crystal, space group, case, functional, remark, volume [Å^3/atom], measured
YPd, Pnma, -, PET-OMat-S (machine-learned potential), -, 23, -
NaTiS2, P-3m1, at 5 GPa, DFT (r2SCAN), -, 17, NaTiS2 (R-3m) at ambient pressure: volume 17.87 Å³/atom (diffraction)
ordered Mg0.25Hg0.75Te, P-4m2, -, DFT (r2SCAN), -, 35, -
ZrTa6C7, C2/m, +2% biaxial strain in the (001) plane, DFT (PBEsol), -, 11, -
D019 Ti3Sn, P63/mmc, +0.75% uniaxial strain along [0001], DFT (PBEsol), -, 17, -
Ti2FeIr2PdTl2, P-4m2, -, TM, -, 16, -
CoNi2Ag3Sn6, Pm, -, DFT (PBEsol), -, 19, -
Ca2Au4GaGe3, P-4m2, at 4 GPa, DFT (r2SCAN), -, 20, -
KNbS3, Pm-3m, -, hybrid DFT (HSE06), -, 23, -
Sc2FeAl4Ge2, I4/mmm, -, hybrid DFT (HSE06), -, 17, -
ordered Sn1.5Si1.5Pb, P3m1, at 1 GPa, PBEsol+D3, -, 30, -
ordered Sn0.1Ge0.1Si0.8, Imm2, -, revTPSS, -, 22, -
TlHO, P-1, -, DFT (LDA), doubtful: it relaxed to a cell whose proportions differ from the given one's by over 8%, 15, -
Sc3In3HfSe8, R-3m, -, MACE-MPA-0 (machine-learned potential), -, 27, -
Ti5N4, I4/m, -, GFN1-xTB (tight binding), -, 10, -
Ba3Mg2Cu2Sb4, P-3m1, -, hybrid DFT (HSE06), -, 31, -
WInO4, Cmmm, +2% uniaxial strain along [010], MACE-MPA-0 (machine-learned potential), doubtful: it relaxed to a cell whose proportions differ from the given one's by over 8%, 13, -
Al7AsSb6, I-4m2, -, r2SCAN+rVV10, -, 28, -
Cs2ScI5, P4/mmm, -0.75% uniaxial strain along [001], MS-PBEl, -, 56, -
BaNiCu2, R3m, -1% biaxial strain in the (0001) plane, DFT (PBEsol), -, 20, -
SnGe4Si7, Cm, -1% biaxial strain in the (010) plane, DFT (r2SCAN), -, 22, -
ThPb, Pm-3m, -, DFT (PBEsol), -, 29, ThPb (I41/amd): volume 29.15 Å³/atom (diffraction)
In2Ga2AlSb5, I-4m2, -, hybrid DFT (HSE06), -, 31, -
In5NAs2Sb2, R3m, -, MACE-MPA-0 (machine-learned potential), -, 29, -
TiMnAu4Zn2, P4/mmm, -, DFT (PBEsol), -, 16, -
RuO2, P42/mnm, -, DFT (r2SCAN), -, 10, volume 10.45 Å³/atom (diffraction)
Fe5Ga2Sn, I4/mmm, -, MACE-MPA-0 (machine-learned potential), doubtful: it relaxed to a cell whose proportions differ from the given one's by over 8%, 13, -
Ti5Ir, P4/mmm, -, PET-OMat-S (machine-learned potential), -, 17, -
ScPo, P63/mmc, -, DFT (PBEsol), -, 27, volume 26.50 Å³/atom (diffraction)
MnPt3, P4/mmm, -, WC, not the ground state, 15, MnPt3 (Pm-3m): volume 14.80 Å³/atom (diffraction)
AlAsSSe3, P1, -0.8% uniaxial strain along [010], hybrid DFT (HSE06), -, 27, -
IrGa, P63/mmc, -, r2SCAN+rVV10, -, 16, IrGa (Pm-3m): volume 13.55 Å³/atom (diffraction)